At the DFT (LDA) level, NiAuSn<sub>2</sub>(100) surface in #59 (film 7.7 angstroms in thickness) shows a calculated energy gap of 0.0 eV.
According to hybrid DFT (HSE06), ordered GaP<sub>0.5</sub>As<sub>0.5</sub>(010) surface in #11 (film 13.7 angstroms in thickness) has a calculated energy gap of 1.1 eV. In experiments on bulk GaP0.5As0.5 (alloy, F-43m), the band gap is 2.0 eV (300 K).
According to HISS, Ni<sub>3</sub>Si<sub>4</sub> in #12 has a calculated energy gap of 0.0 eV.
At the DFT (r2SCAN) level, Te in #19 shows a calculated energy gap of 0.9 eV. Experiment gives Te (P3121) a band gap of 0.34 eV (crystalline Te).
At the HSE12 level, AgSeSTaO<sub>7</sub> in #40 shows a calculated energy gap of 4.3 eV.
According to hybrid DFT (HSE06), K<sub>2</sub>HF(10-10) surface in #166 (film 6.7 angstroms in thickness) has a calculated energy gap of 2.1 eV.
At the DFT (r2SCAN) level, a (100) film of YAu (~11 Å thick, outermost Au replaced by Ag) shows a calculated energy gap of 0.0 eV.
At the DFT (LDA) level, Zr2Pt2Ga in C2/c shows a calculated energy gap of 0.0 eV.
According to sX-LDA, high-pressure UO<sub>3</sub> has a calculated energy gap of 3.8 eV. Experiment gives UO3 (phase not stated) a band gap of 2.3 eV.
According to hybrid DFT (HSE06), chalcopyrite AgInSe2 in I-42d has a calculated energy gap of 1.0 eV. Experiment gives it a band gap of 1.24 eV (chalcopyrite, direct).
At the HSE12s level, Mo<sub>2</sub>Si<sub>3</sub>C<sub>5</sub> in #44 shows a calculated energy gap of 0.0 eV.
According to v2-sregTM, Nb<sub>8</sub>ReWMo<sub>2</sub> in #12 has a calculated energy gap of 0.0 eV.